Simulation summary

Crystal	Symmetry	System	Theory	Remark	Result	experiment
Al2O3	Pnnm	-	GGA-PBE	-	longest distance from O to its first shell of neighbours 1.817 Å	-
chromium diantimonide	Pnnm	-	SCAN	-	calculated band gap 0.00 eV	band gap = 0.1 eV (single crystal, activated resistivity)
ScGa2PO7	Cm	ε_[010] = -1.5%, uniaxial	DFT-LDA	-	lattice constant a 6.477 Å; lattice constant b 7.529 Å; lattice constant c 5.386 Å; density 4.366 g/cm³; mean distance to the nearest neighbour 1.709 Å; shortest distance from P to its first shell of neighbours 1.522 Å	-
alpha-pentatantalum trisilicide	-	ε_biax = -1% in the (110) plane	GGA-PBE	-	density of states within about 0.4 eV of the Fermi level 0.360 states/eV per atom	-
Zn2Ga3AlO8	R-3m	(0001) in-plane biaxial strain of +1.5%, no out-of-plane cell relaxation	PBE0@PBE	-	calculated band gap 5.16 eV	-
Sn2HfTiO6	Amm2	uniaxial ε_[001] = +2.4%, ε_⊥ = 0	GGA-PBEsol	-	calculated band gap 1.98 eV	-
CrFeGa2	P4/mmm	ε_[110] = +1.6%, uniaxial	GGA-PBE	-	volume 13.5 Å³ per atom	-
HfSnSe3Te	P3m1	-	DFT-LDA	-	density of states within about 0.2 eV of the Fermi level 0.139 states/eV per atom	-
Ga3Ge2	P4/mbm	-	GGA-PBEsol	-	density of states within about 0.2 eV of the Fermi level 0.477 states/eV per atom	-
CsRbCl2	P4/mmm	-	GGA-PBE	without LO-TO splitting	highest zone-center phonon frequency 143 cm⁻¹	-
NaCuO	P4/mmm	-	SevenNet-l3i5 (machine-learned potential)	-	formation energy -0.92 eV per atom	-
GaAl2Sb3	I-4m2	-	DFT-LDA	-	calculated smallest direct gap 0.595 eV	-
MoZr2TiSi8	Amm2	-	WC	doubtful: it includes the strain energy of another functional's geometry	formation energy -0.55 eV per atom	-
Sn2SSe2Te	-	nanosheet	optB86b-vdW	doubtful	work function 5.62 eV	-
Fe3Pt4Ni5	Amm2	ε_biax = +1.5% in the (010) plane	EAM (force field)	-	volume 12.2 Å³ per atom	-
MnFePd3Ni3	P-4m2	-	GGA-PBEsol	-	volume 12.5 Å³ per atom	-
TiAlN2	P4/mmm	-	PET-OMat-S (machine-learned potential)	-	bulk modulus 222 GPa	-
CsTlClBr	P4mm	-	DFT-LDA	-	volume 37.1 Å³ per atom	-
Pb2FeNbO6	P4/mmm	ε_biax = +1.2% in the (001) plane	GGA-PBE	not the ground state	strain normal to the (001) plane -1.318 %	-
SiGe	P3m1	-	GFN1-xTB (tight binding)	-	volume 23.1 Å³ per atom	-
ScInSe3	Cm	-	GGA-PBEsol	-	volume 24.8 Å³ per atom	-
Sc2TlP3	P-6m2	at a pressure of 5 GPa	AM05	doubtful	density of states within about 0.2 eV of the Fermi level 0.279 states/eV per atom	-
Ti2W2MoS10	-	nanosheet	HSE	-	ionization potential 6.50 eV	-
Cd2Cl3Br	P3m1	-	PET-MAD-S 1.6+D3(BJ) (machine-learned potential)	without LO-TO splitting	highest zone-center phonon frequency 234 cm⁻¹	-